With rigid-ion Morse (force field), we obtain for Zn₃NiTiSiO₈ (space group R3m, No. 160) a Voigt–Reuss–Hill shear modulus of 85.31 GPa, a VRH Young's modulus of 220.4 GPa, a highest zone-center phonon frequency of the computed cell of 880.8 cm-1, a ΔE_mix vs. F4̄3m Ni₄TiSiO₈ and F4̄3m Zn₄TiSiO₈ of 0.028 meV per atom, a Poisson's ratio (Voigt–Reuss–Hill average) of 0.292 and an isotropic aggregate VP of 7.299 km/s.

With LDA, we obtain for a sheet of MoSeTe (space group Pnma) (2 layers) (remark: doubtful) an electronic density of states near the Fermi level (within about 0.2 eV) of 0.213 states/eV per atom.

Calculations on the (100) surface of Sr₂MgB₂O₆ (space group C2/m, No. 12) (slab thickness = 4.0 Å) with HSE06@PBE yield an electron affinity (EA) of 1.29 eV.

Calculations on the (112̄0) surface of hexagonal delafossite ScCuO₂ (slab thickness = 4.9 Å) with HSE06 yield a theoretical direct band gap of 3.227 eV. In the lab, bulk ScCuO2 (3-layer polytype, R-3m) shows an optical gap of 3.88 eV (powder, UV-vis absorption spectra).